Computed values

Formula; Symmetry; System; Functional; Remark; Result; experiment
rhombohedral AlBAs2; R3m, rhombohedral; -; DFT-LDA; -; elastic Debye temperature 474.4 K; -
rhombohedral PtMnBa3O6; R-3c, rhombohedral; -; PBE+U; -; magnetic moment 0.46 μB per atom; -
hexagonal indium nitride; P6_3/mmc, hexagonal; -; PET-OMat-S (machine-learned potential); -; bulk modulus 144 GPa; InN (P63mc): bulk modulus 125.5 GPa (powder, x-ray diffraction in a diamond-anvil cell)
orthorhombic Hf2CN; Pmmn, orthorhombic; -2.4% equibiaxial strain in (100); DFT (PBE); -; "density of states within about 0.2 eV of the Fermi level 0.198 states/eV per atom; energy relative to the unstrained cell 27.10 meV/atom; mean in-plane stress, positive in tension -14.93 GPa"; -
tetragonal Tl2Co3CrSe4; P-4m2, tetragonal; -; DFT-LDA; doubtful: it includes the strain energy of another functional's geometry; formation energy -0.14 eV per atom; -
Ga2SeS; P3m1; +1% uniaxial strain along [1-100]; SevenNet-l3i5+D3(BJ) (machine-learned potential); -; "energy relative to the unstrained cell 0.520 meV/atom; uniaxial stress, positive in tension 0.731 GPa"; -
orthorhombic Hg2CoHf3Y3; Amm2, orthorhombic; under uniaxial strain of -1.6% in the [010] direction; DFT (r2SCAN); -; density of states within about 0.2 eV of the Fermi level 1.164 states/eV per atom; -
cubic FeCo; Fd-3m, cubic; -; RPBE; -; "spin polarisation near the Fermi level -35.76 %; largest spin moment on one atom 2.442 μB"; FeCo (ordered CsCl type, Pm-3m): ordered moment 3.05 μB (for Fe, approximate)
tetragonal Ni2SbBr; P-4m2, tetragonal; using the Ni2AsBr cell parameters; DFT (r2SCAN); -; calculated band gap 0.00 eV; -
KLi2BN2; I4/mmm; -; PET-MAD-S 1.6 (machine-learned potential); -; "shear modulus (Hill average) 32.17 GPa; Young's modulus (Hill average) 82.09 GPa; elastic constant C11 97.59 GPa; elastic constant C12 52.58 GPa; elastic constant C13 35.30 GPa; elastic constant C33 108.1 GPa"; -
tetragonal SnTiBa2O6; P4/mmm, tetragonal; under uniaxial strain of +1.5% in the [100] direction; DFT-LDA; -; "energy relative to the unstrained cell 2.406 meV/atom; uniaxial stress, positive in tension 3.864 GPa"; -
Mg2Ti3O8; P63mc; +1.5% uniaxial strain along [0001], other dimensions held; rigid-ion Morse (force field); -; "energy relative to the unstrained cell 1.323 meV/atom; uniaxial stress, positive in tension 2.493 GPa"; -
Nb3InN4; Pm-3m; -; MACE-MPA-0 (machine-learned potential); without LO-TO splitting; highest zone-center phonon 383 cm⁻¹; -
BaS; P63/mmc; -; DFT (PBE); -; volume 33.3 Å³ per atom; BaS (Fm-3m): volume 32.58 Å³/atom (diffraction)
tetragonal ordered Sc0.5In0.5N; P4/mmm, tetragonal; -; DFT-LDA; doubtful; electron effective mass 0.22 electron masses; -
wurtzite MgO; P63mc; -; GW (G₀W₀@PBE); -; calculated smallest direct gap 5.533 eV; MgO (Fm-3m): band gap 7.8 eV (direct)